{"formula": "Ni3Be", "sg": "No. 123", "xc": "r2SCAN, from the elastic constants", "compressional wave speed in the polycrystal [km s⁻¹]": 6.64, "shear-wave speed in the polycrystal [km s⁻¹]": 3.69, "elastic Debye temperature [K]": 571}
{"formula": "Na2SrCuF7", "sg": "Cmmm", "xc": "r2SCAN, from the elastic constants", "compressional wave speed in the polycrystal [km s⁻¹]": 5.23, "shear-wave speed in the polycrystal [km s⁻¹]": 2.91, "elastic Debye temperature [K]": 401}
{"formula": "K3AgAu2Bi2", "sg": "No. 12", "xc": "r2SCAN+rVV10, from the elastic constants", "compressional wave speed in the polycrystal [km s⁻¹]": 2.36, "shear-wave speed in the polycrystal [km s⁻¹]": 1.30, "elastic Debye temperature [K]": 136}
{"formula": "BaSc2ZrSe6", "sg": "No. 148", "xc": "r2SCAN+rVV10, from the elastic constants", "compressional wave speed in the polycrystal [km s⁻¹]": 3.94, "shear-wave speed in the polycrystal [km s⁻¹]": 2.22, "elastic Debye temperature [K]": 231}
{"formula": "Zn2ThSe4", "sg": "No. 66", "xc": "r2SCAN+rVV10, from the elastic constants", "compressional wave speed in the polycrystal [km s⁻¹]": 4.08, "shear-wave speed in the polycrystal [km s⁻¹]": 2.28, "elastic Debye temperature [K]": 262}
{"formula": "SrHgSn", "sg": "No. 186", "xc": "PBEsol, from the elastic constants", "compressional wave speed in the polycrystal [km s⁻¹]": 3.19, "shear-wave speed in the polycrystal [km s⁻¹]": 1.87, "elastic Debye temperature [K]": 203}
{"formula": "RbLuMg3Se5", "sg": "No. 186", "xc": "r2SCAN+rVV10, from the elastic constants", "compressional wave speed in the polycrystal [km s⁻¹]": 4.04, "shear-wave speed in the polycrystal [km s⁻¹]": 2.08, "elastic Debye temperature [K]": 229}
{"formula": "UB", "sg": "No. 12", "xc": "PBE, from the elastic constants", "compressional wave speed in the polycrystal [km s⁻¹]": 5.04, "shear-wave speed in the polycrystal [km s⁻¹]": 3.14, "elastic Debye temperature [K]": 434}
{"formula": "monoclinic Y2O3", "sg": "No. 12", "xc": "r2SCAN, from the elastic constants", "compressional wave speed in the polycrystal [km s⁻¹]": 6.73, "shear-wave speed in the polycrystal [km s⁻¹]": 3.57, "elastic Debye temperature [K]": 490, "expt.": "Y2O3 (Ia-3): longitudinal speed of sound 6.876 km/s (polycrystal, 99.99% dense, ultrasonic pulse-echo), transverse speed of sound 3.67 km/s (polycrystal, 99.99% dense, ultrasonic pulse-echo); Y2O3 (cubic, Ia-3): Debye temperature 465 K (single crystal)"}